Calculated properties

Calculations on lithium iodide (P6₃mc) with HSE06 yield a calculated direct band gap of 5.48 eV. Experiment gives LiI (P63mc) an optical gap of 6.12 eV (film, exciton spectrum). With HSE06, we obtain for lithium fluoride (Fm3̄m) a calculated direct band gap of 11.67 eV. Experimentally, it has a band gap of 13.6 eV (direct, at zone centre). Calculations on VTi₂O₆ (P4₂/mnm) with r2SCAN+U yield a calculated direct band gap of 1.34 eV. With r2SCAN+rVV10, we obtain for In2Se3 (Imm2) a calculated direct band gap of 0.69 eV. As measured, In2Se3 (phase not stated) has a smallest direct gap of 1.42 eV (direct). Calculations on 4H-barium manganese trioxide with HSE06 yield a calculated direct band gap of 3.48 eV, a calculated E_gap with SO coupling of 3.48 eV, a ρ of 6.34 g cm⁻³ and an energy above the convex hull of competing phases of 23 meV atom⁻¹. Experimentally, BaMnO3 (β, hexagonal, P63/mmc) has a density of 6.07 g/cm³ (pycnometry). Calculations on beta-potassium silyl (Pnma) with HSE06 yield a calculated direct band gap of 3.24 eV. Calculations on ThAg₂Tl₂Se₄ (C2/m) with HSE06 yield a calculated direct band gap of 1.63 eV. With r2SCAN+U, we obtain for CoFe₃P₄O₁₆ (Pm) a calculated direct band gap of 1.51 eV. Calculations on Sc₂OSe₂ (C2/m) with HSE06 yield a calculated direct band gap of 2.48 eV. Calculations on KGe₂N₃ (Cmc2₁) with HSE06 yield a calculated direct band gap of 3.29 eV and a calculated E_gap with SO coupling of 3.29 eV. Calculations on NaBa2IO6 (Fm-3m) with HSE06 yield a calculated direct band gap of 4.39 eV. With HSE06, we obtain for antiperovskite Ca₃SbN a calculated direct band gap of 1.09 eV. With HSE06, we obtain for tripotassium hexafluoroaluminate (Fm3̄m) a calculated direct band gap of 8.71 eV. Calculations on Ag2InAlTe4 (I-4) with HSE06 yield a calculated direct band gap of 1.52 eV. With HSE06, we obtain for Pb₄LiCs₃ (Cmcm) a calculated direct band gap of 0.90 eV and a calculated E_gap with SO coupling of 0.73 eV. Calculations on spinel CdAl2O4 (Fd-3m) with HSE06 yield a calculated direct band gap of 4.48 eV and a calculated E_gap with SO coupling of 4.47 eV.